DFT results

Crystal	Symmetry	experimental value	Method	Enthalpy of formation [eV/atom]
Ba3CuAu2	Pnma, No. 62	-	r2SCAN+rVV10	-0.50
CsTaWO6	Imma, No. 74	-	r²SCAN	-2.73
Dy3Sc2Te7	C2/m, No. 12	-	r²SCAN	-1.54
rhombohedral MoSe2	-	MoSe2 (P63/mmc): formation enthalpy = -234.2 kJ/mol (powder, 298.15 K, fluorine-combustion calorimetry)	r²SCAN	-0.75
Sr2MgAg2	C2/c, No. 15	-	revTPSS	-0.19
ordered HoGe0.75Si0.25	Pmm2, No. 25	-	r²SCAN	-0.95
Ca3Ni2Ga9	Immm, No. 71	-	r²SCAN	-0.48
CuAlSnS4	Imma, No. 74	-	r2SCAN+rVV10	-0.79
Lu6In5TiO18	Cm, No. 8	-	r2SCANh	-2.94
V8Co	I4/mmm, No. 139	-	r²SCAN	-0.07
BaPd2Al3	Cmcm	-	r2SCAN+rVV10	-0.73
Sc3In2Te6	C2/m, No. 12	-	r2SCAN+rVV10	-1.06
AgBiF4	P4/mmm, No. 123	-	r2SCAN+rVV10	-2.14
Mn3Au11	C2/m, No. 12	-	r²SCAN	-0.21
Sc3Os2Tl	P4/mmm	-	r²SCAN	-0.46
Cu2ZnGeTe2S2	P1, No. 1	-	r²SCAN	-0.37
In2GeTe	I-42d	-	HSE	-0.22
kawazulite (Bi2Te2Se)	-	formation enthalpy = -102 kJ/mol (at 298 K, by electromotive force measurements)	optB86b-vdW	-0.29
ZnIn2GeN4	Pmn21	-	r²SCAN	-0.20
Sr7MgTi12O32	Cm	-	HSE	-3.20
WCd7Zn8Sn16Sb32	P-4, No. 81	-	r2SCAN+rVV10	-0.01
Pb4SnTeS4	R3m	-	HSE06+D3	-0.52
Nb6RhAu	Pm-3, No. 200	-	r²SCAN	-0.22
Ca3SnSe4	Pmmm	-	r2SCAN+rVV10	-1.84